{"compound": "BaCu₂Bi₂", "space_group": "P4/nmm, No. 129", "method": "HSE06", "remark": "without LO-TO splitting", "maximum zone-center phonon frequency (no LO-TO splitting) [cm^-1]": 151}
{"compound": "CaHgBr₂", "space_group": "R3̄m, No. 166", "method": "WC", "second-order elastic constant C44 [GPa]": -3.14}
{"compound": "CsNbO₃", "space_group": "R3m, No. 160", "method": "MACE-MPA-0 (machine-learned potential)", "remark": "doubtful: the cell is unstable against strain in DFT", "second-order elastic constant C11 [GPa]": 125.2, "second-order elastic constant C12 [GPa]": 41.34, "second-order elastic constant C13 [GPa]": 10.81, "second-order elastic constant C33 [GPa]": 146.4, "second-order elastic constant C44 [GPa]": 6.68}
{"compound": "Na₂Ge₂O₅", "space_group": "C2/m, No. 12", "method": "PBEsol", "remark": "without LO-TO splitting", "maximum zone-center phonon frequency (no LO-TO splitting) [cm^-1]": 852}
{"compound": "Cu2CdSiS2Te2", "space_group": "C2", "system": "-2% uniaxial strain along [001]", "method": "HSE06", "computed band gap [eV]": 1.71}
{"compound": "Mg3CdSe4", "space_group": "P-4m2", "method": "LDA", "computed band gap [eV]": 1.96}
{"compound": "Y2SbO2", "space_group": "I4/mmm", "method": "PBEsol", "electronic density of states near the Fermi level (within about 0.2 eV) [states/eV per atom]": 0.130, "isotropically averaged Drude plasma energy [eV]": 4.681, "basal-plane Drude plasma energy ħω_p [eV]": 5.728, "intraband plasma energy for polarisation parallel to the c axis [eV]": 0.359, "directionally averaged resistivity–mean free path product [10⁻¹⁶ Ω m²]": 24.81, "in-plane ρλ product [10⁻¹⁶ Ω m²]": 16.58}
{"compound": "Rb₂AuBr", "space_group": "R3̄m, No. 166", "system": "on the lattice of Rb2AuCl", "method": "PBEsol", "static dielectric constant": 5.4}
{"compound": "SrMg₃S₄", "space_group": "P4/mmm, No. 123", "method": "HSE06+BSE", "real part of the complex refractive index at 589 nm with excitonic effects": 2.589}
{"compound": "NaC", "space_group": "Immm", "method": "HSE06", "lattice parameter along the a axis [Å]": 4.155, "unit cell dimension b [Å]": 5.401, "c-axis lattice parameter [Å]": 6.339, "calculated density [g/cm^3]": 1.635, "average distance from each atom to its closest neighbor [Å]": 1.922, "lab value": "a = 4.189, b = 5.386, c = 6.401 Å (diffraction, on the paper's own axes); NaC (I41/acd): density = 1.575 g/cm³ (288 K)"}
{"compound": "Pt₃Au₂", "space_group": "R3̄m, No. 166", "system": "+3% shear strain between [11-20] and [0001]", "method": "MACE-MPA-0 (machine-learned potential)", "E(ε) − E(0) [meV atom⁻¹]": 1.326, "shear stress [GPa]": 0.858}
{"compound": "AlGaF₆", "space_group": "R3̄, No. 148", "method": "WC", "computed smallest valence-to-conduction band gap at the same k-point [eV]": 6.021}
{"compound": "Mo2ZrN", "space_group": "Cmmm", "method": "r2SCAN", "calculated density [g/cm^3]": 8.377, "average distance from each atom to its closest neighbor [Å]": 2.149, "lattice parameter along the a axis [Å]": 4.547, "unit cell dimension b [Å]": 8.315, "c-axis lattice parameter [Å]": 3.116, "average of the 2 shortest interatomic distances from the Mo site [Å]": 2.108}
{"compound": "YZrAs₂", "space_group": "R3̄m, No. 166", "system": "on the lattice of YZrP2", "method": "LDA", "electronic density of states near the Fermi level (within about 0.2 eV) [states/eV per atom]": 0.385, "⟨vF⟩ [10⁵ m/s]": 6.249}
{"compound": "Nb₂Pb", "space_group": "I4/mmm, No. 139", "method": "r2SCAN", "remark": "without LO-TO splitting", "maximum zone-center phonon frequency (no LO-TO splitting) [cm^-1]": 203}
{"compound": "MoSiGe", "space_group": "P3212", "method": "MACE-MPA-0 (machine-learned potential)", "remark": "without LO-TO splitting", "maximum zone-center phonon frequency (no LO-TO splitting) [cm^-1]": 322}
{"compound": "stannite Cu₂CdGeSe₄", "system": "-1.2% biaxial strain in the (001) plane", "method": "PBEsol", "lowest zone-center optical phonon frequency (negative if imaginary) [cm^-1]": 44.04}
{"compound": "CuAu-ordered GaAlAs₂", "system": "at 2 GPa", "method": "r2SCAN", "remark": "doubtful: two programs disagree under PBEsol", "c-axis component of the lattice thermal conductivity tensor at room temperature [W/(m·K)]": 44.49, "lab value": "Al0.5Ga0.5As (alloy, F-43m) at ambient pressure: thermal conductivity = 11 W/(m K) (alloy)"}
{"compound": "ZrTa₂Ti₃", "space_group": "P4/mmm, No. 123", "method": "SevenNet-0 (machine-learned potential)", "remark": "doubtful: it relaxed to a cell whose proportions differ from the given one's by over 8%", "second-order elastic constant C44 [GPa]": 4.47, "Poisson's ratio (Voigt–Reuss–Hill average)": 0.475, "polycrystalline longitudinal elastic wave velocity vl [km s⁻¹]": 3.848, "transverse sound velocity vt of the polycrystalline aggregate [km s⁻¹]": 0.835, "elastic-constant Debye temperature TD [K]": 107.4}
{"compound": "YAu₄Sn", "space_group": "P6/mmm, No. 191", "method": "PET-OMat-S (machine-learned potential)", "remark": "without LO-TO splitting", "maximum zone-center phonon frequency (no LO-TO splitting) [cm^-1]": 165}
{"compound": "tetragonal MoB", "system": "+1.6% biaxial strain in the (100) plane", "method": "MACE-MPA-0 (machine-learned potential)", "atomic volume [Å³/atom]": 10.6, "lab value": "unstrained MoB (I41/amd): volume = 10.23 Å³/atom (diffraction)"}
{"compound": "TiV₂Si₆", "space_group": "C222, No. 21", "method": "LDA", "computed band gap [eV]": 0.00}
{"compound": "LaAlS₂", "space_group": "P2₁/m, No. 11", "method": "mTASK", "remark": "doubtful", "hole effective mass (harmonic mean over directions) [mₑ]": 0.811}
{"compound": "SnCdSe2", "space_group": "P63mc", "method": "HSE06", "remark": "doubtful: it includes the strain energy of another functional's geometry", "formation enthalpy [eV per atom]": -0.39}